We ran DFT-PBEsol on Hf incorporated on the Mg sublattice in MgMoN2 (P63/mmc, #194) (1-in-8 replacement) and found that its computed maximum gap around the Fermi energy is 0.631 eV and its computed ε(lowest unoccupied) − ε(highest occupied) is 0.000 eV.
We ran DFT-HSE06 on SrCaSiO4 (P21/m, #11) and found that its computed maximum gap around the Fermi energy is 6.356 eV and its computed ε(lowest unoccupied) − ε(highest occupied) is 6.356 eV.
We ran DFT-r2SCAN on Ga2Al3P5 (I-4m2, #119) and found that its computed maximum gap around the Fermi energy is 1.899 eV and its computed ε(lowest unoccupied) − ε(highest occupied) is 1.899 eV.
When a neutral I vacancy defect (site 3 of 3) in Mg2BrI3 (Pm, #6) (24 atoms per supercell) is calculated with HSE12, the computed maximum gap around the Fermi energy is 2.588 eV, the computed ε(lowest unoccupied) − ε(highest occupied) is 1.319 eV, the total spin magnetic moment of the cell is 1 Bohr magnetons and the largest atomic spin magnetic moment is 0.041 Bohr magnetons.
We ran r²SCANh on Sr incorporated on the Ta sublattice in Ba2BiTaO6 (R-3, #148) (1-in-4 replacement) and found that its computed maximum gap around the Fermi energy is 1.415 eV, its computed ε(lowest unoccupied) − ε(highest occupied) is 0.544 eV, its total spin magnetic moment of the cell is 3 Bohr magnetons and its largest atomic spin magnetic moment is 0.310 Bohr magnetons. In experiments on Ba2BiTaO6 (R-3), the band gap is 3.2 eV (film, 40 nm, optical absorption).
When a neutral O vacancy defect in LaYCu2O2Te2 (P4mm, #99) (32 atoms per supercell) is calculated with evGW0@r²SCAN, the computed maximum gap around the Fermi energy is 1.306 eV and the computed ε(lowest unoccupied) − ε(highest occupied) is 1.306 eV.
When CdNiC2O6 (R-3, #148) is calculated with DFT-PBEsol, the computed maximum gap around the Fermi energy is 1.600 eV and the computed ε(lowest unoccupied) − ε(highest occupied) is 1.600 eV.
When Bi incorporated on the vanadium sublattice in GdVO4 (I41/amd, #141) (1-in-6 replacement) is calculated with PBEsol+SOC, the computed maximum gap around the Fermi energy is 1.942 eV and the computed ε(lowest unoccupied) − ε(highest occupied) is 1.942 eV.
When a neutral Tl interstitial in TlCr5Se8 (C2/m) (28-atom cell) is calculated with r²SCAN+rVV10, the computed maximum gap around the Fermi energy is 0.393 eV and the computed ε(lowest unoccupied) − ε(highest occupied) is 0.000 eV.
When Ga substituting for Zn (site 3 of 3) in CdZn5Te6 (R3) (1 in 20) is calculated with DFT-r2SCAN (remark: doubtful: the moment doesn't fit the electron count, so bands are partly filled on this k-mesh), the computed maximum gap around the Fermi energy is 1.256 eV and the computed ε(lowest unoccupied) − ε(highest occupied) is 0.000 eV.
We ran TM on Li2TaO3 (C2/m, #12) and found that its computed maximum gap around the Fermi energy is 2.492 eV and its computed ε(lowest unoccupied) − ε(highest occupied) is 0.402 eV.
When a neutral Pt vacancy in Ti2Pt2InSb (I-42d) (24-atom cell) is calculated with DFT-HSE06, the computed maximum gap around the Fermi energy is 0.597 eV and the computed ε(lowest unoccupied) − ε(highest occupied) is 0.597 eV.
We ran HSEsol on I incorporated on the Br sublattice in a sheet of YFBr2 (1-in-18 replacement) and found that its computed maximum gap around the Fermi energy is 4.480 eV and its computed ε(lowest unoccupied) − ε(highest occupied) is 4.480 eV.
When LaTiP2O8 (C2, #5) is calculated with DFT-HSE06 (remark: doubtful), the computed maximum gap around the Fermi energy is 3.224 eV.
When MgCd2Zn5O8 (Pm, #6) is calculated with DD-r²SCANH, the computed maximum gap around the Fermi energy is 2.452 eV and the computed ε(lowest unoccupied) − ε(highest occupied) is 2.452 eV.
We ran DFT-PBEsol on Te (P212121, #19) and found that its computed maximum gap around the Fermi energy is 0.395 eV and its computed ε(lowest unoccupied) − ε(highest occupied) is 0.395 eV. Experiment gives Te (P3121) a band gap of 0.33 eV.
We ran mBJ on a neutral P-on-B antisite in wurtzite BP (P63mc) (36-atom cell) and found that its computed maximum gap around the Fermi energy is 1.560 eV and its computed ε(lowest unoccupied) − ε(highest occupied) is 0.000 eV. Experiment gives undoped BP (zinc blende, F-43m) a band gap of 2.0 eV.
We ran DFT-PBEsol on neutral Hf on the Sn site in HfSnSi2O8 (Cmmm, #65) (48 atoms per supercell) and found that its computed maximum gap around the Fermi energy is 2.481 eV and its computed ε(lowest unoccupied) − ε(highest occupied) is 2.481 eV.
We ran r²SCAN-L on Bi3InSe6 (Cm, #8) and found that its computed maximum gap around the Fermi energy is 0.772 eV and its computed ε(lowest unoccupied) − ε(highest occupied) is 0.772 eV. In the lab, Bi1.5In0.5Se3 (alloy, R-3m) shows a band gap of 0.6 eV (film, optical).
When a neutral Nb vacancy in Ba2NbN3 (C2/c) (24-atom cell) is calculated with DFT-HSE06, the computed maximum gap around the Fermi energy is 1.092 eV, the computed ε(lowest unoccupied) − ε(highest occupied) is 0.670 eV, the total spin magnetic moment of the cell is 5 Bohr magnetons and the largest atomic spin magnetic moment is 1.634 Bohr magnetons.
We ran DFT (LDA) on As incorporated on the Se sublattice (site 5 of 8) in Ga3AlSe4 (P3m1, #156) (1-in-24 replacement) and found that its computed maximum gap around the Fermi energy is 0.382 eV and its computed ε(lowest unoccupied) − ε(highest occupied) is 0.000 eV.
We ran r²SCAN+rVV10 on S incorporated on the Se sublattice in a sheet of CrSeBr (1-in-12 replacement) and found that its computed maximum gap around the Fermi energy is 0.707 eV and its computed ε(lowest unoccupied) − ε(highest occupied) is 0.707 eV.
When ZrTiSi2Se2 (P4mm, #99) is calculated with CAM-B3LYP (remark: doubtful), the computed maximum gap around the Fermi energy is 1.845 eV and the computed ε(lowest unoccupied) − ε(highest occupied) is 1.845 eV.
We ran DFT-HSE06 on a neutral S-on-Hg antisite (site 2 of 2) in HgZn3S4 (Pm) (32-atom cell) and found that its computed maximum gap around the Fermi energy is 1.316 eV and its computed ε(lowest unoccupied) − ε(highest occupied) is 1.316 eV.